Compound & Space group & System & Functional & Remark & Largest spin moment on one atom [μB] & experiment \\
\hline
wurtzite AlN & P63mc & neutral Al vacancy, 36-atom cell & LDA & - & 0.606 & - \\
rhombohedral Cr₂FeCoO₆ & R3, #146 & - & PBEsol & - & 3.410 & - \\
BaEuTi2O6 & I-42m & - & PBEsol+U & - & 6.680 & - \\
beta-manganese(II) pyrovanadate & C2/m, #12 & (010) surface plane, 12.8 Å film & r2SCAN+rVV10 & - & 3.974 & - \\
monoclinic lead zirconate titanate 50/50 & Pm, #6 & N substituting for O (next to 2 Zr), 1 in 18 & PBE & doubtful & 0.478 & - \\
orthorhombic TaVO₄ & Cmmm, #65 & - & HSE06 & - & 1.516 & - \\
tetragonal Fe₂Ni & I4/mmm, #139 & neutral N interstitial, 27-atom cell & PBE & doubtful & 2.610 & - \\
4H-strontium manganese trioxide & P6₃/mmc, #194 & - & WC & not the ground state & 2.401 & SrMnO3 (cubic, Pm-3m): ordered moment = 2.6 μB (for Mn, 77 K) \\
Ga3AlN4 & P3m1 & Cd substituting for Al, under +3% of biaxial strain in the (0001) plane, 1 in 4 & PBEsol & - & 0.140 & - \\
rhombohedral MnNiTi₂O₆ & R3, #146 & - & HSE06 & not the ground state & 4.523 & - \\
VNbO4 & Imm2 & (100) surface, 4.0 Å film & r2SCAN+rVV10 & - & 1.722 & - \\
orthorhombic HfTiVN₃ & Imm2, #44 & (010) surface plane, 8.7 Å film & optB88-vdW & doubtful & 0.823 & - \\
CsNiCl3 & P63/mmc & - & PBEsol & - & 1.414 & ordered moment = 1.1 μB (for Ni, neutron diffraction) \\
alpha-titanium(III) chloride & - & nanosheet, 2 layers & PBE & - & 0.809 & - \\
InGa4P5 & Cm & neutral Ga vacancy (site 3 of 4), 30-atom cell & PBE+D3 & - & 0.281 & - \\
O'3-sodium nickelate & C2/m, #12 & - & PBE & - & 0.719 & ordered moment = 1 μB (monoclinic Jahn-Teller distorted layered structure, powder, for Ni, neutron diffraction) \\